Calculated properties

Calculations on Sb substituting for In (6-fold site) in In3Se4 (R-3m, rhombohedral) (1 in 12) with r2SCAN meta-GGA yield a DOS within ~0.4 eV of E_F of 0.250 states/eV per atom.

Calculations on LiSrAs(010) (Pnma, orthorhombic) (11.2 Å film) with HSE06 hybrid DFT yield a γ_surf of 0.71 J/m^2.

Calculations on As substituting for Se (next to 1 In) in YInSe3 (R3m, rhombohedral) (1 in 21) with HSE06+D3(BJ) (remark: doubtful: it includes the strain energy of another functional's geometry) yield a ΔE_sub of 2.86 eV.

In the lab, SnCl2 (Pnma) shows an ionisation energy of 6.6 eV (film, UPS). With r²SCAN+rVV10, we obtain for a free-standing 2D crystal of SnCl2 (C2/m, monoclinic) (1 layer) (remark: doubtful: the cells may differ in a second way, such as a distortion that only some of them made, so their differences needn't come from the stated change) an IP of 6.50 eV.

With r2SCAN meta-GGA, we obtain for LaAuN(100) (P4/nmm, tetragonal) (5.5 Å film) a work function Φ of 2.95 eV.

Calculations on Se substituting for P in Ba2P (Cmce) (1 in 8) with SCAN+rVV10 (remark: doubtful: it includes the strain energy of another functional's geometry) yield a ΔE_sub of -1.47 eV.

With vdW-DF3-opt1, we obtain for a neutral S interstitial in Cd3Zn3SSe5 (P1) (24-atom cell, from the pure elements) (remark: doubtful: it includes the strain energy of another functional's geometry) an energy of formation of 1.13 eV.

With r2SCAN meta-GGA, we obtain for HfTi4C2N3(001) (C2/m, monoclinic) (9.7 Å film) an average nearest-neighbor distance of 2.014 Å, a slab thickness between the outermost nuclei of 8.812 Å and a smallest interatomic separation of 1.874 Å.